Computed values

We ran PET-OMat-S (machine-learned potential) on Cd7Se2Te5 [No. 160] and found that its elastic constant C44 is 11.92 GPa, its isotropic Poisson ratio (VRH) is 0.332, its v_L (polycrystal) is 3.177 km/s, its transverse elastic wave velocity in the polycrystal is 1.592 km/s and its Θ_D (elastic) is 163.4 K.
When Co2NiSiGe [No. 187] (-3% biaxial strain in the (0001) plane) is calculated with PBE, the density of states within about 0.2 eV of the Fermi energy is 0.746 states/eV per atom, the strain-induced change in total energy is 29.59 meV atom⁻¹ and the mean in-plane stress σ_∥ (positive = tensile) is -13.44 GPa.
We ran HSE06 on InAlPSb [Pmm2] and found that its calculated bandgap energy is 0.82 eV.
When a freestanding sheet of ZnCd3F8 is calculated with LDA, the mean distance to the closest neighbouring atom is 2.117 Å, the geometric thickness (center to center of the outermost atoms) is 2.136 Å, the lattice parameter a is 3.326 Å, the lattice parameter b is 11.58 Å and the mean bond length between the F site and its 3 nearest neighbours is 2.163 Å.
When AlGe2TaO6 [Fm-3m] (at 8 GPa) is calculated with LDA, the lattice parameter a is 7.512 Å, the D_calc is 7.037 g/cm3, the mean distance to the closest neighbouring atom is 2.000 Å, the distance from germanium to the closest atom in its first coordination shell is 2.657 Å, the longest Ge bond length in the first coordination shell is 2.657 Å and the change in cell volume is -3.462 %.
We ran PBEsol on SrBPF10 [No. 189] and found that its electron effective mass is 0.69 m₀.
We ran MACE-MPA-0 (machine-learned potential) on ScGa3In4N8 [No. 6] (remark: without LO-TO splitting) and found that its top zone-centre optical mode is 636 cm^-1.
When AlGaP2 [No. 8] is calculated with PET-MAD-S 1.6 (machine-learned potential), the V/N is 20.4 Å3/atom.
We ran PET-OMat-S (machine-learned potential) on gamma′-Fe4C (+3% biaxial strain in the (001) plane) and found that its strain-induced change in total energy is 17.69 meV atom⁻¹ and its mean in-plane stress σ_∥ (positive = tensile) is 8.383 GPa.
We ran rev-vdW-DF2 on anatase hafnium(IV) oxide and found that its electron effective mass is 0.60 m₀.
We ran r2SCAN on PbSi5C6 [P3m1] and found that its E_f is 0.09 eV atom⁻¹.
When zirconium(IV) oxide [No. 137] (+2.4% biaxial strain in the (001) plane) is calculated with HSE06@PBE, the calculated lowest direct band-gap energy E_dir is 5.695 eV. When ZrO2 (tetragonal, P42/nmc) is measured, the smallest direct gap is 5.87 eV (film, nanostructure, 5 nm layers in Al2O3 nanolaminate, Al2O3 absorption subtracted, optical transmission and reflection).
We ran PBE on Sn3SrBa2O9 [No. 164] (remark: doubtful) and found that its hole effective mass (harmonic mean over directions) is 0.999 m₀.
We ran r2SCAN+rVV10 on aluminum orthotantalate [No. 12] (remark: doubtful: it includes the strain energy of another functional's geometry) and found that its E_f is -3.28 eV atom⁻¹.
We ran PET-OMat-S (machine-learned potential) on Mo2Re [Fmmm] (-2% biaxial strain in the (001) plane) and found that its strain-induced change in total energy is 17.82 meV atom⁻¹ and its mean in-plane stress σ_∥ (positive = tensile) is -9.639 GPa.
When KNO3 [R3m] (+3% uniaxial strain along [1-100]) is calculated with LDA (remark: doubtful: it relaxed to a cell whose proportions differ from the given one's by over 8%), the strain-induced change in total energy is 1.386 meV atom⁻¹ and the stress along the uniaxial loading direction (positive for tension) is 1.188 GPa.
When MgLiH2 [No. 123] is calculated with PBEsol (remark: without LO-TO splitting), the top zone-centre optical mode is 1470 cm^-1.
When CdKSb [No. 129] (-2% biaxial strain in the (001) plane) is calculated with r2SCAN (remark: doubtful: the k-mesh, or the interpolation on it, may be too coarse), the lowest Γ-point phonon frequency excluding acoustic modes (imaginary reported as negative) is 15.29 cm^-1.
When elemental iron [No. 225] is calculated with PBEsol (remark: doubtful), the V/N is 9.8 Å3/atom. In experiments on Fe (Im-3m), the volume is 11.84 Å³/atom (diffraction).
When Ni4GeSi3 [No. 38] (+1.5% biaxial strain in the (001) plane, other dimensions held) is calculated with MACE-MPA-0 (machine-learned potential), the strain-induced change in total energy is 5.485 meV atom⁻¹ and the mean in-plane stress σ_∥ (positive = tensile) is 4.711 GPa.
We ran SevenNet-0 (machine-learned potential) on TiW2S3Se3 [P3m1] (remark: doubtful: it includes the strain energy of another functional's geometry) and found that its E_f is -0.86 eV atom⁻¹.
We ran r2SCAN on TiMoN2 [P-3m1] (P-3m1 order with 25% unlike pairs) (remark: doubtful: it includes the strain energy of another functional's geometry) and found that its relative energy vs. Cc ordering is 1.141 meV atom⁻¹.
We ran PBE+D3(BJ) on Ga2AlN3 [No. 187] and found that its D_calc is 3.788 g/cm3, its mean distance to the closest neighbouring atom is 1.832 Å, its lattice parameter a is 3.173 Å, its unit cell dimension c is 20.95 Å and its mean bond length between the Ga site and its 3 nearest neighbours is 1.832 Å.
We ran PBEsol on CaSO4 [F-43m] (-0.5% uniaxial strain along [001]) (remark: doubtful: differences from other cells or methods may come from unequal k-meshes, smearings or other settings) and found that its lowest Γ-point phonon frequency excluding acoustic modes (imaginary reported as negative) is -35.69 cm^-1.